Ag₅Pb₂O₆ in P-31m, -3.6% uniaxial deformation along [0001]
functional: PBE
volume: 16 Å³ per atom
measured: unstrained Ag5Pb2O6 (P-31m): volume = 15.03 Å³/atom (diffraction)

rock-salt TiN, biaxial ε_∥ = -3%, (001) plane
functional: PET-MAD-S 1.6 (machine-learned potential)
remark: without LO-TO splitting
top optical phonon: 624 cm⁻¹

NbH₅ in I4/m
functional: PBE+D3(BJ)
volume: 6 Å³ per atom

ordered In₀.₂Ga₀.₈Sb in R3m
functional: PBEsol
lattice constant a: 4.383 Å
lattice constant c: 53.67 Å
density: 5.593 g/cm³
mean distance to the nearest neighbour: 2.660 Å
shortest distance from Ga to its first shell of neighbours: 2.641 Å
longest distance from Ga to its first shell of neighbours: 2.670 Å